Measurements on MoWS4 (alloy, P63/mmc) find an optical gap of 1.87 eV (1 layer, reflectance contrast at room temperature).
Task: estimate the PBE+D3(BJ) result for a sheet of monoclinic MoWS4 in #12 (1L).
Answer: calculated energy band gap 1.79 eV

Task: estimate the EAM (force field) result for TiW4 in R-3m (remark: without LO-TO splitting).
Answer: ω_max(Γ) 303 cm⁻¹

Task: estimate the DFT (LDA) result for the (100) surface of WTiO4 in Pmma (7.9 Å film) (remark: doubtful: it includes the strain energy of another functional's geometry).
Answer: γ_surf 1.32 J/m2

Task: estimate the SCAN result for a neutral Hg-on-Se antisite in Cd2HgSeTe2 in P3m1 (24-atom cell).
Answer: calculated highest occupied to lowest unoccupied eigenvalue gap 0.121 eV

Task: estimate the PBE+D3(BJ) result for a sheet of alpha-TiNBr in Pmmn (2 layers).
Answer: ionization potential (IP) 6.24 eV

Q: What does PET-OMAD-S (machine-learned potential) give for orthorhombic Mo2WTa2 in #69 (remark: without LO-TO splitting)?
A: The ω_max(Γ) is 223 cm⁻¹.

Q: What does DFT-PBEsol give for a neutral Zr-on-Cu antisite in TaZrCu in I4mm (27-atom cell, from the pure elements)?
A: The formation enthalpy is 1.42 eV.

Task: estimate the r2SCAN+SOC result for orthorhombic ReMo2TiS8 in #25.
Answer: electronic density of states near the Fermi level (within about 0.4 eV) 0.397 states/eV per atom

Task: estimate the PBE+D3(BJ) result for Bi_S (site 2 of 3) in trigonal MoWS3Se in #156 (16.7% Bi-doped).
Answer: a-axis length 3.196 Å, c-axis lattice parameter 12.76 Å, ⟨dNN⟩ (dopant site, 3-fold coordination) 2.957 Å and relative change in volume per atom 4.992 %

Task: estimate the DFT-PBEsol result for C_N (site 4 of 4) in alpha-Si3N4 in #159 (site fraction 1/16).
Answer: a-axis length 7.831 Å, c-axis lattice parameter 5.654 Å, ⟨dNN⟩ (dopant site, 3-fold coordination) 1.816 Å and relative change in volume per atom 0.986 %

Experiment gives GaAs (F-43m) a surface energy of 0.76 J/m² ((110) face, fracture surface energy).
Q: What does DFT-r2SCAN give for a (10-10)-oriented wurtzite GaAs surface in #186 (13.8 Å thick film)?
A: The γ_surf is 0.62 J/m2.

When SiO2 (P3121) is measured, the volume is 12.58 Å³/atom (diffraction).
Task: estimate the non-SCC DFTB (tight binding) result for low quartz (SiO2).
Answer: V/N 12.3 Å3/atom

Q: What does DFT-PBEsol give for a (0001)-oriented trigonal HfCu2P2 surface in #164 (6.1 Å thick film)?
A: The γ_surf is 0.79 J/m2.

Experiment gives NbSe2 (P63/mmc) a band gap of 0 eV (a metal, no gap).
Q: What does RPBE give for monoclinic NbSe2 in #8?
A: The calculated energy band gap is 0.00 eV.

Task: estimate the MACE-MPA-0 (machine-learned potential) result for neutral Sb_Al (site 2 of 6) in triclinic Al2AsSb in #1 (24-atom simulation cell, with respect to the elemental phases).
Answer: formation enthalpy 1.29 eV

As measured, bulk Ta (Im-3m) has a band gap of 0 eV (a metal, no gap).
Task: estimate the LDA (VWN) result for a (110)-oriented bcc Ta surface (7.0 Å thick film).
Answer: calculated energy band gap 0.00 eV